Simulation summary

| formula | space group | case | functional | remark | result | experiment |
|---|---|---|---|---|---|---|
| Ti3MoCo2Ge3 | Amm2 | - | BEEF-vdW | - | formation energy -0.51 eV per atom | - |
| InAl3P2As2 | Cm | O substituting for P (next to 3 Al and 1 In), 1 in 8 | HSE | - | calculated widest gap near the Fermi level 0.598 eV; calculated gap between filled and empty levels 0.598 eV; net spin moment of the cell 1 μB; largest spin moment on one atom 0.164 μB | - |
| PbCd₂Se₃ (010) | C2/c | t_film = 18.5 Å | HSE | - | mean distance to the nearest neighbour 2.788 Å; distance between the film's outermost nuclei 16.62 Å; shortest distance between two atoms 2.670 Å | - |
| silver aluminum selenide (AgAlSe₂) | P4₂/m | - | HSE | - | volume 32.8 Å³ per atom | AgAlSe2 (I-42d): volume 23.83 Å³/atom (diffraction) |
| YInAl₂N₄ | I4̄ | Hᵢ⁰ defect, 40-atom supercell, elemental reference states | TM | doubtful: it includes the strain energy of another functional's geometry | formation energy 1.21 eV | - |
| potassium hexafluorozirconate (K₂ZrF₆) | C2/c | (010) surface, t_film = 11.4 Å | r²SCAN | - | electron affinity 1.17 eV | - |
| InGaAlP3 | Pm | Sb substituting for Ga (site 1 of 2), 1 in 4 | PET-OMat-S (machine-learned potential) | - | substitution energy 2.18 eV | - |
| Ti₈Si | I4/mmm | - | WC | doubtful: it includes the strain energy of another functional's geometry | formation energy -0.20 eV per atom | - |
| ordered Zn₀.₂₅Hg₀.₇₅Se | Cm | - | MACE-MPA-0 (machine-learned potential) | - | volume 29.0 Å³ per atom | - |
| ZrNi₂Sn (112̄0) | P6₃/mmc | t_film = 10.6 Å | r2SCAN+rVV10 | - | surface energy 2.09 J/m² | - |
| La₂PdAgGe₂ (112̄0) | P6̄m2 | t_film = 11.0 Å | r²SCAN | - | work function 3.85 eV | - |
| L21 TiPd₂In (110) | - | t_film = 9.0 Å | HSE | - | work function 4.14 eV | - |
| alpha-PbO2-type tin dioxide | - | - | DFT-LDA | - | calculated smallest direct gap 1.185 eV | SnO2 (Pbcn): band gap 3.74 eV (film, optical transmission) |
| Sn2Si9C | P3m1 | - | DFT-LDA | - | density of states within about 0.4 eV of the Fermi level 0.149 states/eV per atom | - |
| Hf2Ti3Rh | R-3m | Co substituting for Rh, 1 in 4 | SevenNet-l3i5 (machine-learned potential) | - | substitution energy 0.99 eV | - |
| diindium pentatelluride (In₂Te₅) | C2/m | - | PET-MAD-S 1.6+D3(BJ) (machine-learned potential) | - | formation energy -0.32 eV per atom | In2Te5 (phase not stated): formation enthalpy -0.2596 eV/atom (298.15 K) |
| YNi₆Ge₆ (101̄1) | P6/mmm | t_film = 3.8 Å | r2SCAN+rVV10 | - | density of states within about 0.2 eV of the Fermi level 0.565 states/eV per atom | - |
| HfGeO4 | C2/c | Rh substituting for Ge, 1 in 4 | r²SCAN | - | net spin moment of the cell 1.001 μB; largest spin moment on one atom 0.647 μB | - |
| IrRhCuSi | F4̄3m | V_Cu⁰ defect, calculated in a cell of 32 atoms | SCAN+rVV10 | doubtful: the average over energy may be far from the value at the Fermi level itself, and can even change the other way | density of states within about 0.4 eV of the Fermi level 0.446 states/eV per atom | - |
| AuAgBiSe₃ | P2₁/m | Au_Bi⁰ defect, 24-atom supercell, elemental reference states | r²SCAN | - | formation energy 1.47 eV | - |
| Heusler TiPd2Al | Fm-3m | (110) surface, 19.7 Å film | HISS | - | work function 4.25 eV | - |
| Sr₄Ir₂CdIn₃ | Cm | - | r2SCAN+SOC | - | density of states within about 0.4 eV of the Fermi level 0.619 states/eV per atom | - |
| Si₃C | P6̄m2 | - | r²SCAN | - | lattice constant a 3.428 Å; lattice constant c 11.96 Å; density 2.626 g/cm³; mean distance to the nearest neighbour 2.047 Å; shortest distance between two atoms 1.661 Å | - |
| CeRuSi₃ | I4mm | - | r²SCAN | - | volume 17.3 Å³ per atom | - |